We ran PW91 on rhombohedral GeBi₂Se₂Te₂ (R3m) and found that its cell volume per atom is 30.2 Å³ per atom.
When gamma-Si3N4 (Fd-3m) (at 6 GPa) is calculated with RPBE, the cell volume per atom is 8.4 Å³ per atom. As measured, Si3N4 (P63/m) at ambient pressure has a volume of 10.40 Å³/atom (295 K, diffraction).
When rhombohedral ordered ZnS₀.₆Se₀.₄ (R3m) (+2.4% uniaxial strain along [1-100]) is calculated with LDA, the CBM effective mass is 0.14 m₀.
We ran MACE-MPA-0 (machine-learned potential) on monoclinic Ni₃Co₅Fe₈ (P2/m) (remark: doubtful: it relaxed to a cell whose proportions differ from the given one's by over 8%) and found that its enthalpy of formation is -0.01 eV per atom.
We ran SevenNet-l3i5 (machine-learned potential) on trigonal ZrNbC (P3m1) (remark: without LO-TO splitting) and found that its highest phonon wavenumber at q = 0 (without LO–TO splitting) is 522 cm-1.
When tetragonal SbVO₄ (I4̄m2) is calculated with SevenNet-0 (machine-learned potential) (remark: not the ground state), the B0 is 137 GPa.
We ran r²SCAN on vacancy-ordered double perovskite SnRb₂Cl₆ (-3% uniaxial strain along [110]) and found that its strain energy per atom is 2.040 meV/atom and its axial stress under uniaxial loading (tensile positive) is -0.797 GPa.
When cubic Cd₃SrO₄ (Pm3̄m) is calculated with PBE, the modulus of rigidity (Hill average) is 50.98 GPa, the Hill-averaged Young's modulus is 132.4 GPa, the C11 is 178.6 GPa, the C12 is 75.51 GPa, the C44 is 50.60 GPa and the Poisson's ratio (Hill) is 0.299.
When NaNO2 (Imm2) is calculated with PBEsol, the cell parameter a is 3.571 Å, the length of lattice vector b is 5.420 Å, the c-axis length is 5.527 Å, the ρ is 2.142 g/cc, the nearest-neighbor distance averaged over all atoms is 1.566 Å and the shortest center-to-vertex distance in the N coordination polyhedron is 1.262 Å. Measurements on it find a = 3.642, b = 5.375, c = 5.653 Å (diffraction, on the paper's own axes) and a density of 2.168 g/cm³ (β, 298 K).
We ran revPBE on an atomically thin sheet of SnWTe₄ and found that its near-Fermi-level density of states (DOS, window half-width ≈ 0.2 eV) is 0.575 states/eV per atom.
We ran HSE06@PBE on orthorhombic Mg₄H₇F (Amm2) (-1% uniaxial strain along [010]) and found that its calculated Eg (direct) is 5.934 eV.
We ran MACE-MPA-0 (machine-learned potential) on tetragonal Al₄PtCoNi₂ (P4/mmm) and found that its cell volume per atom is 12.5 Å³ per atom.
When Sc₂CdS₄ thiospinel is calculated with PBEsol, the cell volume per atom is 21.8 Å³ per atom.
We ran PBE+D2 on monoclinic Al₄NPAs₂ (Cm) (remark: doubtful: the gap is so narrow that the bands may be crossed or inverted) and found that its calculated bandgap energy is 0.14 eV.
We ran PBEsol on SrPbZr2O6 (Pmm2) and found that its cell volume per atom is 14.3 Å³ per atom.
When GeSi2 (P-3m1) (-2.4% uniaxial strain along [1-100]) is calculated with GW (G0W0 from PBE), the calculated bandgap energy is 0.66 eV.
We ran GW (G0W0 from LDA) on rock-salt CsCl (Fm3̄m) (at 6 GPa) and found that its calculated bandgap energy is 7.31 eV. Experimentally, CsCl (Pm-3m) at ambient pressure has a band gap of 8.3 eV.
We ran r2SCAN+D3(BJ) on monoclinic Bi₂Hg₃S₂Cl₈ (C2/m) and found that its cell parameter a is 13.03 Å, its length of lattice vector b is 7.426 Å, its c-axis length is 9.291 Å, its ρ is 5.681 g/cc, its nearest-neighbor distance averaged over all atoms is 2.588 Å and its β (conventional cell) is 117.2 °. Experiment gives it a = 12.938, b = 7.383, c = 9.261 Å (on the paper's own axes). Experiment gives Bi2Hg3S2Cl8 (monoclinic) a density of 5.744 g/cm³ (calculated from X-ray cell).
When an atomically thin sheet of Bi₂SnSe₄ is calculated with LDA (remark: doubtful), the electron work function is 5.14 eV.
We ran HSE06 on an atomically thin sheet of Pt₃SnSe₈ and found that its IP is 6.20 eV.
We ran HSE06@PBE on monoclinic Zn₃SnO₄ (Cm) and found that its calculated bandgap energy is 1.54 eV.
We ran PBE+D3(BJ) on trigonal In₂TlP₃ (P3m1) and found that its lowest optical-branch frequency at the BZ center (negative for an imaginary mode) is 34.18 cm-1.
We ran PBEsol on tetragonal ZnAuNiPd (P4₂/mmc) (remark: doubtful: the cells may differ in a second way, such as a distortion that only some of them made, so their differences needn't come from the stated change) and found that its ρ is 12.94 g/cc and its nearest-neighbor distance averaged over all atoms is 2.653 Å.
When rock-salt InAs (Fm-3m) (+0.8% uniaxial strain along [110]) is calculated with LDA, the near-Fermi-level density of states (DOS, window half-width ≈ 0.2 eV) is 0.566 states/eV per atom and the Fermi velocity averaged over the Fermi surface is 8.480 10⁵ m/s.
We ran MACE-MPA-0+D3(BJ) (machine-learned potential) on bct C (I4/mmm) and found that its cell volume per atom is 5.9 Å³ per atom. In experiments on C (Fd-3m), the volume is 5.67 Å³/atom (323 K, diffraction).
When cubic YNaCs₂Cl₆ (Fm3̄m) is calculated with r²SCAN, the cell volume per atom is 30.9 Å³ per atom. Measurements on it find a volume of 30.97 Å³/atom (diffraction).
We ran PBE on A-type Gd₂O₃ and found that its maximum local spin moment is 6.880 μ_B.
When monoclinic ordered Sn₁.₅Ge₀.₅SiN₄ (Pm) is calculated with PET-MAD-S 1.6 (machine-learned potential), the cell volume per atom is 13.5 Å³ per atom.
We ran r²SCAN on monoclinic Ru₅Nb₂Ti₃ (P2/m) and found that its near-Fermi-level density of states (DOS, window half-width ≈ 0.2 eV) is 0.625 states/eV per atom.
When monoclinic NiPtCo₂Si₄ (Pm) (-3% biaxial strain in the (001) plane) is calculated with WC, the calculated bandgap energy is 0.00 eV.
We ran PBEsol on an atomically thin sheet of MoTiSeTe₃ and found that its enthalpy of formation is -0.49 eV per atom.
We ran r²SCAN on rhombohedral Zr₃Ge₃N₈ (R3) (+2% biaxial strain in the (0001) plane, other dimensions held) (remark: doubtful) and found that its CBM effective mass is 1.49 m₀.